First-principles data

| compound | symmetry | case | functional | remark | maximum zone-center phonon frequency (no LO-TO splitting) [cm⁻¹] | observed |
|---|---|---|---|---|---|---|
| RbPbSbCl6 | P312 | at 1.5 GPa | r2SCAN | without LO-TO splitting | 254 | - |
| Ca₅Se₄Te | I4/m, no. 87 | - | HSE06 | without LO-TO splitting | 231 | - |
| Y₂AlInO₆ | Cm, no. 8 | -3% biaxial strain in the (100) plane | PBEsol | without LO-TO splitting | 769 | - |
| CdPbAsSb | Cc, no. 9 | - | SevenNet-0 (machine-learned potential) | without LO-TO splitting | 182 | - |
| LuAg2 | I4/mmm | - | PET-OMAD-S (machine-learned potential) | without LO-TO splitting | 137 | - |
| CrNi₃ | Pm3̄m, no. 221 | on the lattice of CrIr3 | HSEsol | doubtful: the cells may be in different spin or electronic states, so their differences needn't come from the stated change; without LO-TO splitting | 228 | - |
| vanadium monosulfide (VS) | Pnma, no. 62 | +2.25% shear strain between [001] and [100] | r2SCAN | without LO-TO splitting | 416 | - |
| TiSnO₄ | I4₁/amd, no. 141 | on the lattice of HfSnO4 | PET-MAD-S 1.6 (machine-learned potential) | without LO-TO splitting | 819 | - |
| Co₃Si | P6₃/mmc, no. 194 | +1.2% uniaxial strain along [0001] | GFN1-xTB (tight binding) | without LO-TO splitting | 383 | - |
| BaZrO3 | I4/mcm | +4.5% shear strain between [110] and [001] | r2SCAN | without LO-TO splitting | 795 | unstrained BaZrO3 (cubic perovskite, Pm-3m): highest zone-centre phonon 516 cm⁻¹ (single crystal, infrared reflectivity with Kramers-Kronig analysis) |
| Cd₂STe | I4̄2d, no. 122 | - | LDA | without LO-TO splitting | 299 | - |
| Ga₄PAs₂Sb | R3m, no. 160 | - | PET-OMAD-S (machine-learned potential) | without LO-TO splitting | 347 | - |
| delafossite CuAlO2 | R-3m | +3% biaxial strain in the (10-10) plane, other dimensions held | LDA | without LO-TO splitting | 702 | unstrained CuAlO2 (rhombohedral delafossite, R-3m): highest zone-centre phonon 767.2 cm⁻¹ (Raman spectroscopy) |
| InAlTe₂ | Cc, no. 9 | - | PET-OMAD-S (machine-learned potential) | without LO-TO splitting | 318 | - |
| BeNbOsGa | F4̄3m, no. 216 | - | HSE06 | without LO-TO splitting | 352 | - |
| V₅Au | Cmmm, no. 65 | - | HSE06 | without LO-TO splitting | 319 | - |